r²SCAN run on KMoO3 [Pm-3m] finished: computed band gap = 0.00 eV
r²SCAN run on scheelite ZrGeO4 finished: average volume per atom = 10.5 Å^3/atom [measured: volume = 10.41 Å³/atom (diffraction)]
r²SCAN with the gap of HSE06, with independent particles run on Ba9Pb16Zr6Ti2O25Se2S14 [Fmm2] finished: k (film, λ = 365 nm) = 2.37, refractive index n of the film at 365 nm = 3.58
r²SCAN+U run on NiO2 [I4/m] finished: density ρ = 4.86 g/cm^3, decomposition energy (negative if stable) = 194 meV/atom
Boltzmann equation in r²SCAN run on Sc7As3Se6 [P4/mmm], temperature: 300 (remark: without scattering by electrons) finished: r²SCAN-calculated mean κph at 300 K = 6.68 W m⁻¹ K⁻¹, minimum over directions of the lattice thermal conductivity κl at 300 K from r2SCAN Boltzmann transport = 5.74 W m⁻¹ K⁻¹, ratio of maximum to minimum directional lattice thermal conductivity at 300 K from the Boltzmann transport equation with the r2SCAN functional = 1.49
r²SCAN run on KSrBiTeO6 [Pc] finished: density ρ = 6.35 g/cm^3, cohesive energy = 4.23 eV atom⁻¹
r²SCAN run on BaSbO3 [R-3] finished: average volume per atom = 15.3 Å^3/atom
r²SCAN run on gamma'-MoC [P63/mmc] finished: bulk modulus K = 348 GPa
MPB, on r²SCAN with the gap of HSE06 run on Sr3Ca2YAlSn5O18 [P3] finished: shortest wavelength with anomalous dispersion in a waveguide = 622 nm
r²SCAN run on MnPtAs [F-43m] finished: intermediate-to-maximum principal plasma frequency ratio = 1, flat-surface solar absorptance = 52 %, visible light transmittance of a film 10 nm thick = 35 %, −Re(ε)/Im(ε) at a wavelength of 633 nm = 0.00, reflectance (633 nm) = 35 %, reflectivity difference ΔR between polarisations at λ = 633 nm = 0 points
r²SCAN+rVV10 run on Sn4O3F2 [R3], (11-20) surface (remark: perhaps lowered by a distortion) finished: specific surface energy = 0.25 J/m^2
GGA-PBEsol run on AgO(31-1) surface [C2/c] finished: specific surface energy = 0.74 J/m^2
isotropic Eliashberg theory in r²SCAN run on NbMoN [I4_1md], spin-orbit: if heavy finished: superconducting Tc within the isotropic approximation to Eliashberg theory = 1.3 K
r²SCAN run on LiCaCuSiS4 [P31] finished: density ρ = 2.78 g/cm^3, decomposition energy (negative if stable) = 31 meV/atom, cohesive energy = 4.25 eV atom⁻¹
r²SCAN+U run on UWO6 [P21] finished: bulk modulus K = 49 GPa
r²SCAN+D4 run on Hf4Ta2C5 [R-3m] finished: magnetic moment per atom = 0.00 μB/atom